Crystal & Symmetry & System & Functional & Remark & Result & experiment \\
\hline
GeWS3Se & P3m1 & at 3 GPa & LDA & - & density of states N(E) averaged over approximately E$_F$ ± 0.2 eV 0.331 states/eV per atom & - \\
Hf$_2$ZrNbN$_4$ & P2/m & +2.4% biaxial strain in the (001) plane & r2SCAN & - & density of states N(E) averaged over approximately E$_F$ ± 0.2 eV 0.368 states/eV per atom & - \\
θ-Ga$_2$Cu & P4/mmm & - & PBEsol & - & density of states N(E) averaged over approximately E$_F$ ± 0.2 eV 0.332 states/eV per atom; average band velocity magnitude at E$_F$ 10.81 10⁵ m/s & - \\
SrVBi2 & I4/mmm & - & PBEsol & - & density of states N(E) averaged over approximately E$_F$ ± 0.2 eV 0.570 states/eV per atom; spin polarization near the Fermi level 43.13 %; maximum local spin moment 2.512 μB & - \\
TaNbN$_2$ & Pmma & -0.5% uniaxial strain along [010] & vdW-DF & - & density of states N(E) averaged over approximately E$_F$ ± 0.2 eV 0.180 states/eV per atom & - \\
LiIrIn$_2$ & Fm$\bar{3}$m & - & PBE & - & density of states N(E) averaged over approximately E$_F$ ± 0.2 eV 0.379 states/eV per atom; average band velocity magnitude at E$_F$ 8.704 10⁵ m/s; G$_H$ 39.03 GPa; isotropic Young's modulus in the Voigt–Reuss–Hill (VRH) scheme 104.0 GPa; C$_{11}$ 125.8 GPa; C$_{12}$ 92.17 GPa & - \\
NiAuAg2In2 & P3m1 & - & PBEsol & - & density of states N(E) averaged over approximately E$_F$ ± 0.2 eV 0.298 states/eV per atom & - \\
NbWS$_3$Se & P3m1 & -2.4% biaxial strain in the (0001) plane & PBE+D3(BJ) & doubtful: the average over energy may be far from the value at the Fermi level itself, and can even change the other way & density of states N(E) averaged over approximately E$_F$ ± 0.2 eV 0.433 states/eV per atom & - \\
antimony (Sb) & Pm$\bar{3}$m & at 0.5 GPa & WC+SOC & - & density of states N(E) averaged over approximately E$_F$ ± 0.2 eV 0.477 states/eV per atom; average band velocity magnitude at E$_F$ 15.55 10⁵ m/s & - \\
CuCo$_2$O$_3$ & P3m1 & at 16 GPa & PBEsol & - & density of states N(E) averaged over approximately E$_F$ ± 0.2 eV 0.833 states/eV per atom; maximum local spin moment 1.952 μB & - \\
AlBNSb & R3m & - & PBE+SOC & - & density of states N(E) averaged over approximately E$_F$ ± 0.2 eV 0.136 states/eV per atom & - \\
HfVSe$_4$ & P2/m & on the lattice of HfTaSe4 & PBE+D3(BJ) & - & density of states N(E) averaged over approximately E$_F$ ± 0.2 eV 0.469 states/eV per atom; spin polarization near the Fermi level 74.83 %; maximum local spin moment 1.252 μB; isotropically averaged Drude plasma energy 1.986 eV; bulk resistivity × MFP, directional mean 43.59 10⁻¹⁶ Ω m² & - \\
AuCu3-type ScIn$_3$ & - & - & PBEsol & - & density of states N(E) averaged over approximately E$_F$ ± 0.2 eV 0.491 states/eV per atom; average band velocity magnitude at E$_F$ 5.940 10⁵ m/s & - \\
GeSi$_4$C$_4$Sn & Imm2 & - & r2SCAN & doubtful: the k-mesh, or the interpolation on it, may be too coarse & density of states N(E) averaged over approximately E$_F$ ± 0.2 eV 0.135 states/eV per atom & - \\
TiTaC$_2$ & R$\bar{3}$m & +1.8% shear strain between [11-20] and [0001] & PBEsol & - & density of states N(E) averaged over approximately E$_F$ ± 0.2 eV 0.296 states/eV per atom; average band velocity magnitude at E$_F$ 6.770 10⁵ m/s; strain energy 2.381 meV per atom; shearing stress 4.227 GPa & - \\
Ni$_5$AuSn$_2$ & Amm2 & - & PW91 & - & density of states N(E) averaged over approximately E$_F$ ± 0.2 eV 0.588 states/eV per atom & - \\
GePbCSn & P$\bar{4}$m2 & - & LDA & - & density of states N(E) averaged over approximately E$_F$ ± 0.2 eV 0.111 states/eV per atom & - \\
HfTiNb$_2$C$_2$N$_2$ & P3m1 & -1% uniaxial strain along [11-20] & AM05 & - & density of states N(E) averaged over approximately E$_F$ ± 0.2 eV 0.235 states/eV per atom; strain energy 1.746 meV per atom; uniaxial stress (+ tensile, − compressive) -4.963 GPa & - \\
ScHf$_2$Nb & Pmm2 & -2% biaxial strain in the (001) plane & PBE & - & density of states N(E) averaged over approximately E$_F$ ± 0.2 eV 1.004 states/eV per atom; average band velocity magnitude at E$_F$ 2.741 10⁵ m/s; strain energy 9.615 meV per atom; direction-averaged in-plane stress σ$_{ip}$ (positive for tension) -3.616 GPa & - \\
Li$_2$ScTaS$_4$ & P2/m & - & PBE & - & density of states N(E) averaged over approximately E$_F$ ± 0.2 eV 0.343 states/eV per atom & - \\
Ga2AsBi & P-4m2 & - & r2SCAN & - & density of states N(E) averaged over approximately E$_F$ ± 0.2 eV 0.373 states/eV per atom; average band velocity magnitude at E$_F$ 10.36 10⁵ m/s & - \\
NiFe & C2/m & -3% uniaxial strain along [010] & PW91 & - & density of states N(E) averaged over approximately E$_F$ ± 0.2 eV 1.008 states/eV per atom; average band velocity magnitude at E$_F$ 2.605 10⁵ m/s; spin polarization near the Fermi level -56.54 %; maximum local spin moment 2.510 μB & unstrained NiFe (alloy, Fm-3m): ordered moment 2.6 μB (for Fe, neutron diffuse scattering) \\
Ge2SbGaTe5 & P3m1 & -1.5% biaxial strain in the (0001) plane & LDA+SOC & - & density of states N(E) averaged over approximately E$_F$ ± 0.2 eV 0.360 states/eV per atom & - \\
tungsten diphosphide (WP$_2$) & C2/m & +1% uniaxial strain along [001] & PBE & - & density of states N(E) averaged over approximately E$_F$ ± 0.2 eV 0.288 states/eV per atom; strain energy 1.323 meV per atom; uniaxial stress (+ tensile, − compressive) 2.873 GPa & - \\
PtPdSi$_2$ & Pmc2$_1$ & +3.6% biaxial strain in the (010) plane & PBE & - & density of states N(E) averaged over approximately E$_F$ ± 0.2 eV 0.250 states/eV per atom & - \\
PdCd$_3$ & Pm$\bar{3}$m & - & LDA (VWN) & - & density of states N(E) averaged over approximately E$_F$ ± 0.2 eV 0.321 states/eV per atom; average band velocity magnitude at E$_F$ 11.64 10⁵ m/s & - \\
CoRh & C2/m & - & LDA & - & density of states N(E) averaged over approximately E$_F$ ± 0.2 eV 1.758 states/eV per atom; average band velocity magnitude at E$_F$ 2.573 10⁵ m/s; spin polarization near the Fermi level 0.47 %; maximum local spin moment 1.506 μB & - \\
WMo & Cmmm & - & LDA & - & density of states N(E) averaged over approximately E$_F$ ± 0.2 eV 0.556 states/eV per atom; average band velocity magnitude at E$_F$ 7.719 10⁵ m/s & - \\
CuAu & P4/mmm & on the lattice of CuIn & r2SCAN & - & density of states N(E) averaged over approximately E$_F$ ± 0.2 eV 0.319 states/eV per atom & - \\
CrMnP2S6 & C2 & - & r2SCAN & - & density of states N(E) averaged over approximately E$_F$ ± 0.2 eV 0.308 states/eV per atom; spin polarization near the Fermi level 42.41 %; maximum local spin moment 4.117 μB & - \\
Ti2NbMo3 & Cmmm & +2.4% biaxial strain in the (001) plane & PBE & - & density of states N(E) averaged over approximately E$_F$ ± 0.2 eV 0.996 states/eV per atom & - \\
TiRu2Al & P4/mmm & +1% uniaxial strain along [001] & PBE & - & density of states N(E) averaged over approximately E$_F$ ± 0.2 eV 0.638 states/eV per atom; average band velocity magnitude at E$_F$ 3.775 10⁵ m/s; strain energy 1.271 meV per atom; uniaxial stress (+ tensile, − compressive) 2.876 GPa & - \\